{"formula": "AuSbTe2", "sg": "R3m", "xc": "MACE-MPA-0 (machine-learned potential)", "remark": "without LO-TO splitting", "highest-frequency Γ mode without LO–TO splitting [cm^-1]": 137}
{"formula": "InLiN4NbTa", "sg": "F222", "xc": "r2SCAN meta-GGA", "remark": "doubtful: it includes the strain energy of another functional's geometry", "mixing enthalpy with respect to I-4m2 LiInTa2N4 and I-4m2 LiInNb2N4 [meV/atom]": -7.765}
{"formula": "SiGe", "sg": "P1", "case": "As substituting for Ge (site 4 of 4), 1 in 16", "xc": "GFN1-xTB (tight binding)", "computed widest DOS gap near the Fermi level EF [eV]": 0.222, "computed HOMO-LUMO gap [eV]": 0.000, "measured": "Si0.5Ge0.5 (alloy, amorphous): optical gap = 1.45 eV (film, hydrogenated a-Si,Ge:H, about 50 at.% Ge, glow discharge, Tauc plot)"}
{"formula": "HfTa2C3", "sg": "P-3m1", "case": "(10-10) surface, 11.1 Å film", "xc": "DFT (PBE)", "⟨dNN⟩ [Å]": 2.123, "height difference between the highest and lowest nuclei in the film [Å]": 9.848, "shortest nearest-neighbor distance [Å]": 1.994}
{"formula": "GeSb2SeTe3", "sg": "R3m", "case": "isolated sheet, 1 layer", "xc": "rev-vdW-DF2", "VBM depth below vacuum [eV]": 5.25}
{"formula": "B2 TiRu", "sg": "Pm-3m", "xc": "MACE-MPA-0 (machine-learned potential)", "enthalpy of formation [eV/atom]": -0.77, "measured": "formation enthalpy = -154 kJ/mol (by calorimetry)"}
{"formula": "Al2AsGa2NP2", "sg": "Cm", "xc": "DFT (PBE)", "enthalpy of formation [eV/atom]": -0.49}
{"formula": "MoW4", "sg": "Fmmm", "case": "(010) surface, 6.7 Å film", "xc": "EAM (force field)", "γ_surf [J/m²]": 2.49}
{"formula": "AlAs2Ga", "sg": "P3m1", "case": "Ga-site Ti (site 3 of 3), 1 in 9", "xc": "DFT (PBE)", "remark": "doubtful", "total spin moment ms of the cell [μ_B]": 0.999}
{"formula": "Fe2P", "sg": "P-62m", "xc": "DFT (PBEsol)", "cell length a [Å]": 5.715, "cell length c [Å]": 3.404, "measured": "a = 5.865, c = 3.456 Å (Fe2P type)"}
{"formula": "zinc germanium dinitride (ZnGeN2)", "sg": "R3m", "xc": "DFT (PBE)", "atomic volume [Å^3/atom]": 11.9, "measured": "ZnGeN2 (Pna21): volume = 11.40 Å³/atom (diffraction)"}
{"formula": "Mg5S3Se2", "sg": "R3m", "case": "(11-20) surface, 6.2 Å film", "xc": "DFT (PBE)", "computed direct band gap [eV]": 2.881}